[TM] BaGa2GeO6 (R3, rhombohedral), R3 ordered phase, 33% dissimilar pairs: hole mass (harmonic mean over directions) = 1.491 m_e
[GFN1-xTB (tight binding)] 4H-SiC, +4.5% shear, axes [1-100] and [11-20]: hole mass (harmonic mean over directions) = 1.019 m_e, energy relative to the unstrained cell = 9.767 meV/atom, shear stress = 6.152 GPa [measured: unstrained SiC (4H, P63mc): hole mass = 1 m_e (density-of-states)]
[r²SCAN+rVV10] Bi4SSeTe4 (Cm): electron effective mass = 0.17 m_e
[r2SCAN] BaLi2Si (P63/mmc, hexagonal): formation energy = -0.3 eV/atom
[PET-OMat-S (machine-learned potential)] Cu7In (Fm-3m, cubic): lowest optical phonon at the zone centre (negative if imaginary) = 72.73 cm⁻¹
[PBEsol+DMFT] Ta4CoAl3 (Cm): largest lasting moment of a d shell in the paramagnet = 0.604 μB, largest instantaneous moment of a d shell = 1.559 μB, mass enhancement of the quasiparticles = 1.339
[rev-vdW-DF2] 3R-Nb2CS2: volume = 16 Å³/atom [measured: volume = 15.76 Å³/atom (diffraction)]
[SCAN+rVV10] TaNbS4 (P-3m1), +2% biaxial strain in the (0001) plane: density of states within about 0.4 eV of the Fermi level = 0.682 states/eV per atom
[r2SCAN] CsSnH (P21/m, monoclinic): lowest optical phonon at the zone centre (negative if imaginary) = 46.77 cm⁻¹
[r²SCAN+D3(BJ)] NaNbO3 (Pm-3m): volume = 12 Å³/atom [measured: volume = 12.24 Å³/atom (diffraction)]
[rev-vdW-DF2] NbS2 (P-6m2, hexagonal): density of states within about 0.4 eV of the Fermi level = 0.710 states/eV per atom
[HSE06] Ag3HfF7 (R3m): calculated band gap = 3.3 eV